First-principles data

## LaCoNiP2 (No. 119)
GGA-PBEsol results
electronic DOS in a window of about ±0.2 eV centered on the Fermi energy: 0.881 states/eV per atom
near-EF spin polarization: -28.22 %
polycrystalline shear modulus in the Voigt-Reuss-Hill approximation: 45.83 GPa
isotropic Young's modulus in the Voigt–Reuss–Hill (VRH) scheme: 121.4 GPa
elastic modulus C11: 240.3 GPa
elastic modulus C12: 61.45 GPa

## Pb4ZnS4Se (No. 160)
M05 results
computed energy gap: 2.15 eV

## GaInNAs (Pmn21), -2% biaxial strain in the (001) plane
HSE06 results
volume: 18.4 Å^3/atom

## TiNb2Mo5 (No. 139)
HSE06 results
computed energy gap: 0.00 eV

## TiTa3C2P2 (No. 156)
GGA-PBEsol results
resistivity ρ at 300 K: 14.0 micro-ohm cm

## HfTiCSb (P63mc)
BEEF-vdW results
computed energy gap: 0.00 eV

## Zn4SSe2Te (R3m)
TM results
electronic DOS in a window of about ±0.2 eV centered on the Fermi energy: 0.178 states/eV per atom

## CdSnS2 (No. 123)
rev-vdW-DF2 results
ΔHf: -0.59 eV/atom

## WCo2Ni (No. 123)
r2SCAN+rVV10 results
electronic DOS in a window of about ±0.2 eV centered on the Fermi energy: 0.489 states/eV per atom
mean carrier speed at the Fermi energy: 2.469 10⁵ m/s

## MgCu2SiSSe3 (No. 8)
r2SCAN+D4 results
computed lowest direct band-gap energy E_dir: 1.465 eV

## BaSrCrTaO6 (No. 216), under 8 GPa pressure
AM05 results
remark: not the ground state
maximum spin magnetic moment on a single atom: 2.532 μ_B

## CaGeF6 (No. 225)
r²SCAN results
computed energy gap: 7.37 eV

## LaScC (Pmmn)
rev-vdW-DF2 results
electronic DOS in a window of about ±0.2 eV centered on the Fermi energy: 1.050 states/eV per atom

## L12 VCo3
GW (G0W0 from PBE) results
electronic DOS in a window of about ±0.2 eV centered on the Fermi energy: 0.652 states/eV per atom
mean carrier speed at the Fermi energy: 2.871 10⁵ m/s

## B3N2As (No. 156), under 4 GPa pressure
HISS results
computed energy gap: 0.00 eV

## AgCuScAlS4 (I-4)
GGA-PBEsol results
volume: 20.4 Å^3/atom

## Pt8NiAu (No. 83)
r²SCAN results
electronic DOS in a window of about ±0.4 eV centered on the Fermi energy: 1.073 states/eV per atom
near-EF spin polarization: -13.18 %
maximum phonon frequency at Γ (simulation cell): 189.4 cm⁻¹
maximum spin magnetic moment on a single atom: 1.121 μ_B
formation energy referenced to the I4/m phases of Pt4Au and Pt4Ni: -5.978 meV/atom

## BaIn4GeSi2 (No. 123)
GGA-PBEsol results
incompressibility: 46 GPa

## lanthanum tungsten nitride (No. 26), at the lattice parameters of YWN3
mTASK results
computed energy gap: 1.88 eV
measured: unstrained LaWN3 (R3c): band gap = 1.2 eV (powder)

## MgTi4SnC2 (No. 187)
PET-OMat-S (machine-learned potential) results
incompressibility: 105 GPa

## KNaYScSe4 (No. 10)
r²SCAN results
remark: doubtful
CBM effective mass: 0.72 m_0

## IrAlO4 (No. 65)
rSCAN results
ΔHf: -1.87 eV/atom

## ordered W0.5Mo0.5Te1.5Se0.5 (No. 8)
rVV10 results
remark: doubtful: it relaxed to a cell whose proportions differ from the given one's by over 8%
maximum phonon frequency at Γ (simulation cell): 295.5 cm⁻¹

## K2TlInO4 (No. 10)
LDA results
remark: doubtful
reciprocal of the direction-averaged inverse hole effective mass: 1.325 m_0